First-principles data

Q: What does PET-OMat-S (machine-learned potential) give for V_{Zr}[0] in a sheet of Hf2 S6 Zr1 (36 atoms per supercell, pure elements as reference)?
A: The defect formation enthalpy ΔHf is 7.0 eV.

Q: What does DFT-LDA give for V_{Ti}[0] in trigonal Co3 Ge1 Si2 Ti3 in #157 (27-atom host supercell)?
A: The DOS within ~0.4 eV of EF is 0.741 states/eV per atom.

Q: What does DFT (PBE) give for a (110)-oriented surface of tetragonal Al2 Mn1 Ni1 in #123 (5.9 Å thick)?
A: The DOS within ~0.2 eV of EF is 0.704 states/eV per atom, the spin polarisation in the vicinity of the Fermi level is -19.52 % and the max. atomic spin moment ms is 2.538 μ_B.

Q: What does AM05 give for the (0001) surface of dhcp Co in P63/mmc (6.0 Å film) (remark: doubtful: it includes the strain energy of another functional's geometry)?
A: The surface energy per unit area is 2.9 J m-2.
As measured, Co (phase not stated) has a mean surface energy of 2.282 J/m² (high temperature, printed temperature unit doubtful).

Task: estimate the PBE+D3(BJ) result for a sheet of NbSe2 in P63/mmc (1 layer).
Answer: work function φ 5.5 eV
Measurements on NbSe2 (P63/mmc) find a work function of 5.9 eV.

Task: estimate the DFT (PBE) result for a (001)-oriented surface of cubic copper diselenide in #205 (9.1 Å thick) (remark: doubtful: it includes the strain energy of another functional's geometry).
Answer: surface energy per unit area 0.1 J m-2

Q: What does PW91 give for rhombohedral N2 Ti1 Zr1 in #166?
A: The DOS within ~0.4 eV of EF is 0.414 states/eV per atom.

Q: What does DFT (PBEsol) give for orthorhombic Hf2 N4 Nb1 Zr1 in #65?
A: The lattice parameter a is 6.338 Å, the b-axis lattice constant is 8.976 Å and the lattice parameter c is 3.168 Å.

Q: What does DFT (PBE) give for monoclinic Ge3 Ni4 Pt4 Si5 in #6?
A: The DOS within ~0.4 eV of EF is 0.292 states/eV per atom.

Q: What does rSCAN give for V_{W}[0] (site 2 of 2) in orthorhombic Mo1 Nb1 Se8 W2 in #25 (24-atom host supercell)?
A: The DOS within ~0.4 eV of EF is 0.610 states/eV per atom.

Task: estimate the DFT (PBEsol) result for Nb_{Hf} in cubic C4 Hf1 Zr3 in #221 (1 out of 4).
Answer: DOS within ~0.4 eV of EF 0.170 states/eV per atom

Task: estimate the DFT (PBEsol) result for a (10-11)-oriented surface of hexagonal Fe6 Ge6 Hf1 in #191 (3.8 Å thick) (remark: not the ground state).
Answer: magnetic moment 0.8 μB/atom